We ran r²SCAN+rVV10 on Y3Te2S2 (space group C2/m, monoclinic) and found that its compression modulus is 57 GPa.
We ran r2SCAN on LaPd (space group Cmcm, orthorhombic) and found that its atomic volume is 26 Å³ per atom.
When Na4NiO4 (space group P-1) is calculated with r²SCAN+U, quasi-harmonic to first order, the α_V/3 (300 K, r2SCAN+U) is 17.0 ×10⁻⁶ K⁻¹, the mean α_L (r²SCAN+U, 300–1000 K) is 19.0 ×10⁻⁶ K⁻¹, the mode-averaged Gruneisen parameter ⟨γ⟩ at T = 300 K calculated with r²SCAN+U is 1.044 and the αK_T at 300 K from r²SCAN+U is 2.70 MPa/K.
We ran r2SCAN on YCo9Si2 (space group I41/amd) and found that its total magnetic moment per atom is 1.1 μB per atom.
We ran r²SCAN+rVV10 on CsSb2F7 (space group C2/c) and found that its atomic volume is 17 Å³ per atom. In experiments on it, the volume is 18.58 Å³/atom (diffraction).
When Fe13Ge2 (space group P-1, triclinic) is calculated with r2SCAN, the width of the energy window where the principal components of Re ε differ in sign is 0.00 eV, the CIELAB chroma is 4, the perceptual lightness L* is 78.3, the CIE a* is 1, the b* is 3 and the lowest principal plasma energy is 3.97 eV.
When K3Ca(BO3)2 (space group P-3m1) is calculated with r2SCAN, the mass density is 2.48 g/cm³, the energy relative to the most stable decomposition products is 27 meV atom⁻¹, the cohesive energy of the solid is 5.23 eV per atom and the density of states at the Fermi energy is 0.39 per eV per atom.
We ran DD-RSH-CAM on sodium orthosilicate (space group P-1, triclinic) and found that its calculated E_g is 7.9 eV.
We ran Boltzmann equation in r²SCAN on HgBeSe2 (space group I-42d, tetragonal) (temperature: 300) and found that its Tr(κ_L)/3 at 300 K from DFT (r2SCAN) and the Boltzmann transport equation is 1.54 W/m·K, its lowest directional κ_L at 300 K (r2SCAN, phonon BTE) is 1.43 W/m·K, its r2SCAN Boltzmann-transport lattice thermal conductivity anisotropy (highest/lowest direction) at 300 K is 1.12, its mean phonon Γ/ω (r2SCAN, 300 K) is 3.2 % and its off-diagonal share of κ_lat at 300 K with the r2SCAN meta-GGA is 8.15 %.
When 3R-copper indium oxide is calculated with HSE06, the calculated lowest direct bandgap is 2.64 eV.
We ran HSE06 on Zn4Ta2O9 (space group P-3c1, trigonal) and found that its atomic volume is 11 Å³ per atom.
When the (102) surface of Li2Cd5O5 (space group Amm2) is calculated with r2SCAN, the surface energy is 0.9 J/m2.
We ran DD-RSH-CAM with spin-orbit coupling on Sr3As4 (space group Fdd2, orthorhombic) and found that its calculated minimum direct energy gap less the fundamental gap with the dielectric-dependent range-separated hybrid DD-RSH-CAM is 0.25 eV.
We ran r2SCAN on the (021) surface of Na3HgF7 (space group Cm) (remark: may be polar) and found that its surface energy is 0.3 J/m2.
When BiSbTeSe2 (space group R3m) is calculated with AMSET (on r²SCAN's bands), the electron mobility in the photodiode is 136.4 cm2/V·s and the μ_p in the photodiode is 61.8 cm2/V·s.
We ran r2SCAN on a (111)-oriented surface of L12 TiCo3 and found that its surface energy is 2.4 J/m2.
When SeF4 (space group P212121) is calculated with HSE06+D3, the calculated E_g is 6.2 eV.
When a (111)-oriented surface of K3Tb(PO4)2 (space group P21/m, monoclinic) is calculated with r2SCAN, the surface energy is 0.6 J/m2.
When Fe3Zn4 (space group P63/m, hexagonal) is calculated with r2SCAN, the atomic volume is 13 Å³ per atom.
When AuSbSe (space group Pca21, orthorhombic) is calculated with r²SCAN's bands fitted to HSE06's (with spin-orbit coupling), the HSE06 band gap of the underlying bands, including spin–orbit coupling is 0.69 eV.
When CaCu2O3 (space group Cmmm) is calculated with r²SCAN+U, the Λ_50 (r2SCAN+U phonon BTE, 300 K) is 9.1 nm and the Γ_4ph/Γ_total of heat-carrying phonons at 300 K (r2SCAN+U, BTE) is 14.1 %.
When ordered Mg0.25Hg0.5Cd0.25Se (space group I-42m, tetragonal) is calculated with HSE06, the calculated E_g is 1.1 eV.
We ran HSE06 on wurtz-stannite Li2CdGeO4 and found that its calculated lowest direct bandgap is 4.36 eV, its mass density is 4.67 g/cm³ and its energy relative to the most stable decomposition products is -41 meV atom⁻¹.
We ran r²SCAN+rVV10 on chalcopyrite BeSiAs2 (space group I-42d, tetragonal) and found that its heat of formation is -0.3 eV per atom.
When Mg4VO5 (space group R-3m, rhombohedral) is calculated with r²SCAN+U, the mass density is 4.01 g/cm³ and the energy relative to the most stable decomposition products is 0 meV atom⁻¹.
When Pb9(ClO4)2F16 (space group R-3, rhombohedral) is calculated with r²SCAN+rVV10, the heat of formation is -1.9 eV per atom.
When Sc2BiTe (space group Pbcm, orthorhombic) is calculated with r²SCAN+rVV10, the modulus of elasticity in shear is 40 GPa and the elastic modulus is 101 GPa.
When BaPd2Sn (space group Pmmn) is calculated with PBEsol, the atomic volume is 25 Å³ per atom.
We ran r2SCAN on Zn2TaN3 (space group Cmc21) (gap: HSE06, wavelength: 589, thickness: 500) and found that its calculated Kane parameter E_p for the transition across the lowest direct bandgap is 0.38 eV.
When CaZn2P2 (space group P-3m1) is calculated with evGW0, the calculated E_g is 1.9 eV.
When La3AlO (space group Pm-3m) is calculated with r²SCAN+rVV10, harmonic, the minimum optical phonon frequency at q = 0 (r2SCAN, imaginary given as negative) is 91 cm-1, the r2SCAN wavenumber of the highest optical mode at Γ excluding the non-analytical term is 361 cm-1, the softest cell-doubling zone-boundary phonon in r2SCAN (imaginary frequencies given as negative) is 47 cm-1, the phonon ω_min (r2SCAN, negative if imaginary, else 0) is 0 cm-1, the maximum phonon wavenumber at the r2SCAN level is 383 cm-1 and the phonon DOS centroid (r2SCAN) is 162 cm-1.
We ran r2SCAN on a (211)-oriented surface of A15 V3Co (no spin) and found that its work function is 4.2 eV.